Crystal & Symmetry & lab value & Theory & B$_R$ (300 K, r2SCAN) [GPa] \\
\hline
CaRh$_6$B$_4$ & P6/mmm & - & r2SCAN, Reuss's bound at 300 K & 187.6 \\
LiScSiO$_4$ & Pnma & bulk modulus = 118 GPa (olivine, single crystal, 300 K, isothermal, K' fixed at 4, high-pressure X-ray diffraction) & r2SCAN, Reuss's bound at 300 K & 107.7 \\
grossite (CaAl$_4$O$_7$) & - & bulk modulus = 123 GPa (single crystal, high-pressure synchrotron single-crystal X-ray diffraction) & r2SCAN, Reuss's bound at 300 K & 119.9 \\
SmCuIn2 & Cmcm & - & r2SCAN, Reuss's bound at 300 K & 69.6 \\
Ti$_5$CN$_4$ & R-3m & - & r2SCAN, Reuss's bound at 300 K & 277.0 \\
Y$_3$InN & Pm-3m & - & r2SCAN, Reuss's bound at 300 K & 88.4 \\
Ruddlesden-Popper Sr$_2$TiO$_4$ & - & - & r2SCAN, Reuss's bound at 300 K & 131.2 \\
double perovskite LiBa$_2$OsO$_6$ & - & - & r2SCAN, Reuss's bound at 300 K & 85.5 \\